Q: What does DFT (PBEsol) give for Fe$_3$Co$_8$Pd [P2/m, #10] ((010)-plane biaxial strain: +1%)?
A: The atomic volume is 11.1 A^3/atom.

Task: estimate the DFT (PBE) result for ZrSnH$_2$ [Pmm2, #25].
Answer: atomic volume 15.3 A^3/atom

Experiment gives unstrained HfGeO4 (I41/a) a volume of 10.34 Å³/atom (diffraction).
Task: estimate the DFT (PBE) result for hafnium germanate (HfGeO$_4$) [Cmmm, #65] ([010] axis strained uniaxially by -0.75%).
Answer: atomic volume 11.2 A^3/atom

In experiments on CdSe (P63mc) at ambient pressure, the volume is 28.05 Å³/atom (diffraction).
Q: What does r2SCAN meta-GGA give for wurtzite CdSe [P63mc] (at 2 GPa)?
A: The atomic volume is 28.0 A^3/atom.

Q: What does DFT (PBEsol) give for Sn5Ge7 [C2] (+1.5% biaxial strain in the (010) plane)?
A: The atomic volume is 24.7 A^3/atom.

Q: What does EAM (force field) give for CoNiAl [P3m1, #156] ((10$\bar{1}$0)-plane biaxial strain: -1.5%)?
A: The atomic volume is 11.5 A^3/atom.

Experiment gives AgAlO2 (P63/mmc) at ambient pressure a volume of 11.09 Å³/atom (diffraction).
Task: estimate the r2SCAN+D3(BJ) result for AgAlO2 [I4mm] (at 8 GPa).
Answer: atomic volume 12.7 A^3/atom

Experiment gives LaScO3 (Pnma) a volume of 13.31 Å³/atom (diffraction).
Task: estimate the DFT (PBEsol) result for lanthanum scandate (LaScO$_3$) [R$\bar{3}$c, #167].
Answer: atomic volume 13.0 A^3/atom

As measured, AgI (F-43m) has a volume of 34.31 Å³/atom (diffraction).
Q: What does r2SCAN meta-GGA give for AgI [F-43m]?
A: The atomic volume is 35.4 A^3/atom.

Task: estimate the DFT (PBEsol) result for Pb$_2$ZrSnO$_6$ [Amm2, #38] ((100)-plane biaxial strain: -1%).
Answer: atomic volume 13.9 A^3/atom

In experiments on AlAs (F-43m) at ambient pressure, the volume is 22.67 Å³/atom (diffraction).
Task: estimate the MACE-MPA-0 (machine-learned potential) result for zinc-blende AlAs [F-43m] (at 4 GPa).
Answer: atomic volume 22.4 A^3/atom

Task: estimate the PET-MAD-S 1.6 (machine-learned potential) result for Ga$_3$Sb$_2$As [Imm2, #44].
Answer: atomic volume 26.7 A^3/atom

Task: estimate the PET-MAD-S 1.6 (machine-learned potential) result for ordered Mg$_{0.6}$Zn$_{0.4}$O [R$\bar{3}$m, #166] (under 4 GPa).
Answer: atomic volume 9.3 A^3/atom

Task: estimate the DFT (PBEsol) result for Ge$_7$C [P3m1, #156].
Answer: atomic volume 20.1 A^3/atom

Q: What does DFT (PBEsol) give for ordered Ga$_{0.75}$Al$_{0.25}$P [Cm, #8]?
A: The atomic volume is 20.2 A^3/atom.

Task: estimate the DFT-LDA result for K$_2$S$_2$O$_4$ClF [Pm, #6] ([100] axis strained uniaxially by -3%) (remark: doubtful: it relaxed to a cell whose proportions differ from the given one's by over 8%).
Answer: atomic volume 16.5 A^3/atom